Simulation summary

[DFT-r2SCAN] orthorhombic perovskite YScO₃(121) surface: E_vac − E_VBM = 6.41 eV
[first-order quasi-harmonic phonons in HSE06 (with r2SCAN's k-mesh correction)] orthorhombic LaGaO₃ in #62: quasi-harmonic atomic volume at room temperature (HSE06) = 11.92 Å3/atom, degree of cancellation of the positive part of the thermal expansion by negative-γ phonon modes at room temperature with the HSE06 hybrid functional = 0.00 %; vs expt.: volume 11.74 Å³/atom (diffraction)
[the study of adsorption in HSE06+D4 (starting from r2SCAN's structures)] monoclinic Hf₄BN₂(311̄) surface in #12: energy of adsorption of hydrogen from D4-corrected HSE06 = -0.99 eV
[r2SCAN+rVV10] cubic K₃BiTe₃(100) surface in #198: surface energy σ = 0.28 J m⁻²
[r2SCAN+rVV10] SbSiTe3 in R-3, (0001) surface: depth of the conduction band minimum below the vacuum level in semilocal DFT = 4.01 eV, VBM depth below vacuum (semi-local functional) = 4.72 eV
[r2SCAN+rVV10] tetragonal CaAg₂Bi₂(102) surface in #129: WF = 3.91 eV
[DFT-HSE06] rhombohedral Ca₃Se₂Cl₂ in #166: calculated E_g^dir = 4.56 eV
[DFT-r2SCAN] tetragonal HfPt₅Si in #123: volume = 15.8 Å3/atom